Computed values

When Al2 As1 B6 P2 Sb5 (space group Cm) is calculated with PET-MAD-S 1.6 (machine-learned potential), the E$_{f}$ is 0.26 eV per atom. When O1 Sc3 (space group P6$_{3}$/mcm) is calculated with DFT (LDA), the mean density of states in a window of roughly ±0.4 eV centred on E$_{F}$ is 1.129 states/eV per atom. We ran DFT-PBEsol on neutral oxygen in an interstitial position (O$_{\mathrm{i}}$) in Y3 Zn11 (space group C2/m) (28-atom cell, Y-rich) and found that its E$_{f}$ is -3.29 eV. We ran hybrid DFT (HSE06) on Al2 Rh3 W1 (space group P4/mmm) and found that its mean density of states in a window of roughly ±0.2 eV centred on E$_{F}$ is 0.181 states/eV per atom. When a neutral Ru vacancy in Ta3NbW2Ru2 (space group Pmm2) (32-atom cell) is calculated with HSEsol, the mean density of states in a window of roughly ±0.4 eV centred on E$_{F}$ is 0.364 states/eV per atom. We ran hybrid DFT (HSE06) on Hf1 Ir4 Ni4 Zr3 (space group Cm) and found that its mean density of states in a window of roughly ±0.4 eV centred on E$_{F}$ is 0.540 states/eV per atom and its enthalpy of mixing ΔH$_{mix}$ from the Cmcm end members HfIrNi and ZrIrNi is 0.118 meV per atom. When a neutral missing lanthanum atom (VLa) in Au1 In2 La3 Mg3 (space group P31m) (27-atom cell, from the pure elements) is calculated with hybrid DFT (HSE06) (remark: doubtful: it includes the strain energy of another functional's geometry), the E$_{f}$ is 3.40 eV. When a neutral copper antisite on the titanium site (CuTi) in Al4 Co1 Cu1 Ti2 (space group R-3m) (32-atom cell, from the pure elements) is calculated with DFT-PBEsol, the E$_{f}$ is -1.41 eV. When platinum at the gold position (PtAu) in L10 AuCu (1 in 16) is calculated with hybrid DFT (HSE06), the ΔE$_{sub}$ is -0.40 eV. When MgLaCuGa2 (space group I-4m2) is calculated with SG4, the calculated band gap is 0.00 eV. We ran GAM on Al2 In1 Ni3 (110) (space group P4/mmm) (8.3 Å film) and found that its E$_{vac}$ − E$_{F}$ is 4.47 eV. We ran r2SCAN+rVV10 on Al1 Cu1 Ni1 Zr1 (110) (space group F-43m) (4.3 Å film) and found that its CBM depth below vacuum is 3.90 eV. When neutral interstitial lithium (Li$_{\mathrm{i}}$) in Br2 Li1 Rb1 (space group Immm) (40-atom cell) is calculated with WC, the calculated widest band gap in the vicinity of the Fermi level is 4.234 eV and the calculated energy gap between occupied and unoccupied states is 0.000 eV. We ran hybrid DFT (HSE06) on Ag3 Ni3 Sn2 (space group R-3m) and found that its mean density of states in a window of roughly ±0.2 eV centred on E$_{F}$ is 0.302 states/eV per atom. We ran DFT (LDA) on a 2D slab of Hf1 Se4 Te1 (space group P2/m) (1 layer) and found that its ionisation energy is 5.88 eV. When neutral interstitial silver (Ag$_{\mathrm{i}}$) in Ag1 Au2 (space group I4$_{1}$/amd) (24-atom cell) is calculated with hybrid DFT (HSE06), the mean density of states in a window of roughly ±0.4 eV centred on E$_{F}$ is 0.234 states/eV per atom. We ran vdW-DF-cx on a neutral zirconium antisite on the yttrium site (ZrY) in N5 Y4 Zr1 (space group I4/m) (30-atom cell) and found that its mean density of states in a window of roughly ±0.4 eV centred on E$_{F}$ is 0.184 states/eV per atom. We ran DFT-PBEsol on Ti5Ga3 (space group I4/mcm) and found that its volume per atom is 15.7 Å3/atom. Experiment gives Ti5Ga3 (P63/mcm) a volume of 16.55 Å³/atom (diffraction). When InGa4BAs6 (space group P-4m2) is calculated with HISS, the calculated widest band gap in the vicinity of the Fermi level is 1.272 eV and the calculated energy gap between occupied and unoccupied states is 1.272 eV. When a neutral missing niobium atom (VNb) in Nb2 Pt1 S4 Se2 (space group C2/m) (27-atom cell) is calculated with DFT (r2SCAN), the mean density of states in a window of roughly ±0.4 eV centred on E$_{F}$ is 0.229 states/eV per atom. When Au1 P1 Sr1 (100) (space group I-4m2) (6.4 Å film) is calculated with DFT (r2SCAN), the surface energy per unit area is 1.00 J m-2. We ran DFT-PBEsol on Ag2 Br2 Cl3 Cs3 (space group I4/mmm) and found that its CBM effective mass is 0.30 m_e. We ran DFT-PBEsol on Pd1 Sb1 Sr1 (11-20) (space group P-6m2) (6.8 Å film) and found that its mean density of states in a window of roughly ±0.2 eV centred on E$_{F}$ is 0.845 states/eV per atom. We ran optPBE-vdW on Ba1 Bi1 Cu1 S3 (space group Cmcm) and found that its E$_{f}$ is -1.09 eV per atom.